First-principles data

1. Zr(SeO₃)F₂ (Pnma, orthorhombic): HSE calculated least direct gap 5.48 eV
2. Li3Al2 (R-3m): r²SCAN formation energy -0.19 eV/atom
3. Lu2FeN3 (Immm): r²SCAN density 10.47 g/cm³, energy above competing phases 28 meV/atom, cohesive energy 6.01 eV/atom
4. Ba2Ca7B18S36 (P-3): r²SCAN net magnetic moment 0.00 μB/atom
5. LiBeSi (P4/nmm): GGA-PBEsol density 1.84 g/cm³, states at Fermi level 0.25 per eV per atom
6. TcIr₃ (P6₃/mmc, hexagonal): GGA-PBEsol ratio of the highest to the lowest resistivity by direction 1.28, phonon-limited resistivity at 300 K along the best direction 9.82 μΩ cm, resistivity at 300 K of a square wire 8 nm wide 13.5 μΩ cm, Drude lifetime of the electrons at 300 K 9.0 fs, plasma energy in PBEsol 6.89 eV, phonon-limited resistivity at 77 K by Ziman's formula 1.61 μΩ cm
7. CdClF (R3̄m, rhombohedral): rev-vdW-DF2 net magnetic moment 0.00 μB/atom
8. LiRhSeS (P3m1, trigonal): r²SCAN volume 16.9 Å³/atom
9. TlICl (I4/mmm, tetragonal): HSE calculated band gap 2.45 eV
10. hexagonal Ni₃N: PBEsol with the coupling to phonons Sommerfeld coefficient γ 7.37 mJ/(mol K²)
11. LaTi2O5F (Pnma): HSE calculated band gap 4.62 eV
12. Tc₅ZnGa₃Si₆ (C2, monoclinic): r²SCAN net magnetic moment 0.00 μB/atom
13. Ca₃AsCl₃ (Pm3̄m, cubic): a calculation of masses (PBEsol's bands fitted to HSE06's, without spin-orbit coupling) complexity factor of the electrons in HSE06 3.7, density-of-states mass of the electrons in HSE06 1.27 mₑ, electron mass in HSE06, in the lightest direction 0.53 mₑ, electron mass in HSE06, in the heaviest direction 0.53 mₑ, least vertical distance from the electrons' band to the next, near its edge, in HSE06 0.00 eV, assured complexity factor of the electrons in HSE06 3.7
14. HfSe (P6₃/mmc, hexagonal): GGA-PBE volume 19.4 Å³/atom
15. CaZr₂S₃ (P3̄m1, trigonal): r2SCAN+rVV10 width of the hyperbolic range of photon energy 0.68 eV, chroma C* 3, lightness L* 76, redness a* 0.00, yellowness b* -3, least plasma energy over polarisations 1.90 eV
16. LiMgAu₂ (Fm3̄m, cubic): r²SCAN net magnetic moment 0.00 μB/atom
17. SrCd2P2 (P-3m1): r²SCAN formation energy -0.75 eV/atom
18. ThOs (Pm3̄m, cubic): r2SCAN+rVV10 volume 22.4 Å³/atom
19. Pd₅Ga₃ (Pbam, orthorhombic): GGA-PBEsol mean linear thermal expansion at 300 K in the full quasi-harmonic approximation by PBEsol 14.9 10⁻⁶/K, share of the other modes' expansion at 300 K that stiffening modes cancel, by PBEsol 0.0 %
20. ordered TlBr₀.₇₅Cl₀.₂₅ (P4/mmm, tetragonal): r2SCAN+rVV10 density 7.60 g/cm³, energy above competing phases 2 meV/atom, cohesive energy 2.91 eV/atom
21. AlTaO4 (Pbcn), temperature: 300, grain: 10: GGA-PBEsol lattice thermal conductivity in its best direction at 300 K by the Boltzmann equation in PBEsol 12.99 W/(m K), mean lattice thermal conductivity with one isotope of each element at 300 K by the Boltzmann equation in PBEsol 10.60 W/(m K), share of the heat-carrying phonons' scattering that is by four-phonon collisions at 300 K by the Boltzmann equation in PBEsol 4 %, free path beyond which half of the heat is carried at 300 K by the Boltzmann equation in PBEsol 47.8 nm, lattice thermal conductivity along a at 300 K by the Boltzmann equation in PBEsol 12.99 W/(m K), lattice thermal conductivity along b at 300 K by the Boltzmann equation in PBEsol 6.65 W/(m K); vs lab value: AlTaO4 (C2/m): thermal conductivity = 3.9 W/(m K) (polycrystal, 94.5% dense, 298 K, laser flash with DSC heat capacity)
22. YHg₃ (P6₃/mmc, hexagonal): r²SCAN density 12.27 g/cm³, energy above competing phases -42 meV/atom, cohesive energy 1.80 eV/atom, states at Fermi level 0.47 per eV per atom
23. Pa₃Ir (I4̄2m, tetragonal), ISPIN = 1: r²SCAN volume 23.0 Å³/atom
24. TiAu₂Zn (P4/mmm, tetragonal): r²SCAN net magnetic moment 0.27 μB/atom